crystal; symmetry; system; expt.; theory; remark; result
CoMoNb; Cm, #8; at 2.5 GPa; -; DFT-HSE06; -; DOS within ~0.4 eV of EF 0.621 states/eV per atom
AsInO4; C2221, #20; -; -; SevenNet-l3i5+D3(BJ) (machine-learned potential); without LO-TO splitting; highest phonon wavenumber at q = 0 (without LO–TO splitting) 851 cm⁻¹
AlCu2Rh; Pmm2, #25; -; -; DFT-PBEsol; -; "DOS within ~0.2 eV of EF 0.413 states/eV per atom; Voigt–Reuss–Hill shear modulus 74.97 GPa; VRH Young's modulus 196.6 GPa; νH 0.311; longitudinal wave velocity of the polycrystalline aggregate 5.708 km s⁻¹; vt (polycrystal) 2.988 km s⁻¹"
BaMn2PSb; I4mm, #107; spins ferromagnetic; -; DFT-PBEsol; -; "DOS within ~0.4 eV of EF 0.715 states/eV per atom; spin polarization near EF -22.99 %; largest atomic spin magnetic moment 1.806 μ_B"
Sn2Cd2S3Se; Pmm2; on the lattice of Pb2Cd2S3Se; -; TASK; -; computed band gap 1.49 eV
CdMnOS; P4/nmm, #129; -; -; DFT-PBEsol; not the ground state; "DOS within ~0.2 eV of EF 0.307 states/eV per atom; spin polarization near EF 25.05 %; largest atomic spin magnetic moment 3.928 μ_B"
CoPt7; Fm-3m, #225; -; -; PBEsol+DMFT; -; "max. long-lived d moment (PM state) 1.880 μ_B; largest unscreened (instantaneous) d-shell local moment 1.998 μ_B"
Al3FeZr2; P63/mmc, #194; -; -; DFT-HSE06; not the ground state; "DOS within ~0.4 eV of EF 0.533 states/eV per atom; spin polarization near EF -3.36 %"
pyrite-type MgO2; -; -; "density = 3.3 g/cm³; MgO2 (Pa-3): a = 4.839 Å (nanostructure, powder XRD matched to a JCPDF card)"; DFT-HSE06; -; "a-axis length 4.831 Å; calculated density 3.316 g/cm^3; nearest-neighbor distance averaged over all atoms 1.672 Å"
C14H4S12; P-1, #2; -1.2% biaxial strain in the (010) plane; unstrained C14H4S12 (P-1): volume = 15.67 Å³/atom (292 K, diffraction); r²SCAN+D3(BJ); -; atomic volume 14.9 Å³/atom
C9H5N; P-1, #2; +1.5% biaxial strain in the (001) plane; -; HLE16; doubtful; directionally averaged hole effective mass (harmonic mean) 4.388 mₑ
KLaO6Zr2; P4/mmm, #123; -; -; DFT-r2SCAN; -; E_f -3.54 eV per atom
C2Mo2Zr; Immm, #71; -; -; r²SCAN+SOC; -; atomic volume 13.4 Å³/atom
C40 VSi2; P6222; +1% uniaxial strain along [0001]; unstrained VSi2 (P6422): volume = 12.82 Å³/atom (diffraction); DFT-PBEsol; -; atomic volume 12.5 Å³/atom
CF5NS2; P-1, #2; +1% biaxial strain in the (100) plane; -; TASK; -; computed minimum direct band gap 4.438 eV
Mg3LuTe4; Cmmm; -; -; OFR2; doubtful: it includes the strain energy of another functional's geometry; E_f -0.95 eV per atom
Co3Pu; R-3m, #166; +1.5% biaxial strain in the (0001) plane; -; DFT-r2SCAN; -; magnetic moment per atom 1.98 μ_B/atom
CrO6Sr2Ta; P4/mbm, #127; -; -; r²SCANh; not the ground state; computed band gap 1.63 eV
K2Al2S3Te; C2; -; -; DFT-HSE06; -; mean K-site bond distance (CN = 4) 3.245 Å
HgPbSe2; Pmc21, #26; -; -; WC; -; computed band gap 0.97 eV
TaNb6WC4; P3m1; -; -; DFT-HSE06; -; E_f -0.61 eV per atom
BiSb5Te9; P3m1, #156; -; -; PET-OMAD-S+D3(BJ) (machine-learned potential); -; "Voigt–Reuss–Hill shear modulus 20.49 GPa; VRH Young's modulus 53.67 GPa; single-crystal elastic constant C11 74.36 GPa; single-crystal elastic constant C12 26.08 GPa; single-crystal elastic constant C13 40.14 GPa; single-crystal elastic constant C33 61.32 GPa"
Fe2Te3Tl; Cmcm, #63; -; -; DFT-PBEsol; -; magnetic moment per atom 0.58 μ_B/atom
Hf3Ir2Nb3; Pmm2, #25; -; -; DFT-HSE06; -; E_f -0.51 eV per atom